With DFT (PBE), we obtain for AlAs (biaxial ε∥ = +0.75%, (110) plane) an atomic volume of 23.8 A^3/atom. Experimentally, unstrained AlAs (F-43m) has a volume of 22.67 Å³/atom (diffraction). Calculations on NbC (space group Pm3̄m) with MS2 yield an atomic volume of 14.0 A^3/atom. In the lab, NbC (Fm-3m) shows a volume of 11.16 Å³/atom (diffraction).